When bcc tin (Im3̄m) is calculated with SevenNet-l3i5 (machine-learned potential), the atomic volume is 27.9 A^3/atom. In experiments on Sn (I41/amd), the volume is 27.06 Å³/atom (298 K, diffraction).
We ran DFT-PBE on the indium gallium aluminum antimonide InGaAlSb₃ (Imm2) and found that its ΔE_f is -0.14 eV/atom.
When the hafnium zirconium nitride Hf₂Zr₃N₅ (R3̄m) (+3% (0001) biaxial strain) is calculated with PET-MAD-S 1.6 (machine-learned potential), the atomic volume is 12.4 A^3/atom.
We ran MACE-MPA-0 (machine-learned potential) on the gallium aluminum phosphide GaAlP₂ (P4̄m2) (P = 1.5 GPa) and found that its frequency of the lowest Γ-point optical mode (negative values denote imaginary frequencies) is 114.6 cm^-1.
When Y3ScO6 (Cmc21) is calculated with TPSS (remark: doubtful: it includes the strain energy of another functional's geometry), the ΔE_f is -3.60 eV/atom.
We ran DFT-r2SCAN on L12 Al₃Li (+1.5% strain applied along the [111] axis) (remark: without LO-TO splitting) and found that its highest phonon wavenumber at q = 0 (without LO–TO splitting) is 377 cm^-1.
We ran PET-OMat-S (machine-learned potential) on CuIInP (I2₁2₁2₁) (+3% (100) biaxial strain) and found that its strain-induced change in total energy is 6.603 meV/atom and its average in-plane normal stress (+ tensile, − compressive) is 1.217 GPa.
We ran DFT-PBE on the ruthenium nickel silicide Ru₂NiSi₆ (Immm) and found that its DOS near E_F (about ±0.2 eV) is 0.364 states/eV per atom.
We ran PBE+D3(BJ) on SSeW (Pm) ((001)-plane biaxial strain: -3.6%, cell clamped out of plane) (remark: doubtful) and found that its ε_s is 13.1.
We ran DFT-PBEsol on O₂Sc₂Se (I4/mmm) (P = 5 GPa) and found that its computed energy gap is 1.20 eV.
We ran DFT-r2SCAN on the yttrium scandium aluminum oxide Y₂ScAlO₆ (P4/mmm) (same cell size and shape as La₂ScAlO₆) and found that its effective mass of electrons is 0.54 m0.
When ZrGa2-type Al₂Ti is calculated with DFT-PBEsol, the DOS near E_F (about ±0.2 eV) is 0.440 states/eV per atom.
When NaAgCr2F8 (Immm) is calculated with r2SCAN+rVV10 (remark: doubtful: it includes the strain energy of another functional's geometry), the ΔE_f is -2.74 eV/atom.
We ran r2SCAN+D3(BJ)-ATM+SOC on Li₂O₆TeZr (R3) (+0.8% (0001) biaxial strain) (remark: doubtful) and found that its hole effective mass (harmonic mean over directions) is 2.347 m0.
We ran HSE06@PBE on monoclinic AlGaO₃ and found that its computed smallest valence-to-conduction band gap at the same k-point is 4.854 eV. Measurements on AlGaO3 (alloy, R-3c) find a band gap of 6.45 eV (film, XPS energy-loss onset).
We ran PBE+D3(BJ)+SOC on CdI2-type MgI2 (P-3m1) (+1.12% shear strain between [1-100] and [11-20]) and found that its strain-induced change in total energy is 0.226 meV/atom and its tangential stress is 0.198 GPa.
We ran rev-vdW-DF2 on Ge₂SbScTe₅ (P3m1) and found that its computed smallest valence-to-conduction band gap at the same k-point is 0.422 eV.
We ran DFT-PBEsol on a 2D sheet of gallium selenide (same cell size and shape as GaS) (remark: doubtful) and found that its electron affinity χ is 3.64 eV.
We ran PBE+U on the strontium calcium manganese oxide Sr₃CaMn₂O₈ (P4mm) and found that its atomic volume is 12.9 A^3/atom.
We ran DFT-r2SCAN on the zirconium hafnium silicide ZrHfSi₂ (Pmmm) and found that its ρ_calc is 7.549 g cm⁻³, its average distance from each atom to its closest neighbor is 2.710 angstrom, its a is 3.775 angstrom, its b is 3.890 angstrom, its cell length c is 4.881 angstrom and its average distance from the Hf site to its 12 nearest neighbors is 2.972 angstrom.
When the barium strontium titanium oxide Ba₂SrTi₃O₉ (P3m1) is calculated with rigid-ion Morse (force field) (remark: doubtful), the VRH shear modulus G is 89.52 GPa, the Young's modulus E in the Hill approximation is 227.3 GPa, the second-order elastic constant C11 is 311.1 GPa, the second-order elastic constant C12 is 104.0 GPa, the second-order elastic constant C13 is 78.61 GPa and the second-order elastic constant C33 is 334.9 GPa.
We ran DFT-r2SCAN on Au (Fm-3m) and found that its DOS near E_F (about ±0.2 eV) is 0.271 states/eV per atom, its average Fermi velocity is 14.26 10⁵ m/s, its second-order elastic constant C11 is 170.7 GPa, its second-order elastic constant C12 is 146.4 GPa and its second-order elastic constant C44 is 29.80 GPa. As measured, it has a C11 of 186 GPa (single crystal, 298 K, adiabatic), a C12 of 157 GPa (single crystal, 298 K, adiabatic) and a C44 of 42 GPa (fcc, 298 K).
When CFKO₃Sr (P6̄m2) (+4.5% [0001] uniaxial strain, lateral dimensions fixed) is calculated with PBE+D3(BJ)-ATM, the ε_s is 11.6.
When intermetallic Ag₃AuCu₂Sn₂ (Pm) (+3% (010) biaxial strain) is calculated with PW91 (remark: doubtful), the strain-induced change in total energy is 8.437 meV/atom.